## tungsten disulfide (WS2) in P63/mmc, free-standing 2D crystal, 1 layer
GLLB-SC results
calculated energy band gap: 2.57 eV
measured: WS2 (P63/mmc): band gap 2.56 eV (film, 1 layer, UPS and inverse photoemission)